We ran DFT (LDA) on Ge2ZrSiO6 (space group Pmm2) and found that its calculated band-gap energy is 1.63 eV. We ran rev-vdW-DF2 on Mo2W2Se3Te5 (space group Pm) (sheared by +1.12% between the [100] and [010] axes) and found that its calculated band-gap energy is 0.00 eV. We ran DFT (r2SCAN) on ordered GaP0.5Sb0.5 (space group P-4m2) and found that its calculated band-gap energy is 0.46 eV. We ran GW (G0W0 from PBE) on rock-salt AgCl (space group Fm-3m) (-0.8% [001] uniaxial strain) and found that its calculated band-gap energy is 2.36 eV. Experiment gives unstrained AgCl (Fm-3m) a band gap of 3.0 eV. When ordered Ge0.5Si2.5N4 (space group I-4) (under biaxial strain of +2.25% in the (100) plane) is calculated with DFT-PBEsol (remark: doubtful: the k-points may have missed a band edge, or a crossing of bands), the calculated band-gap energy is 3.24 eV. When ScAlN2 (space group P4/mmm) is calculated with GW (G0W0 from LDA), the calculated band-gap energy is 1.74 eV. When TiZr2HfN4 (space group C2) is calculated with DFT (r2SCAN), the calculated band-gap energy is 0.00 eV. When GeSi2N4 (space group Imma) (+1.6% biaxial (001) strain at constant perpendicular cell length) is calculated with HSE06@PBE, the calculated band-gap energy is 2.90 eV.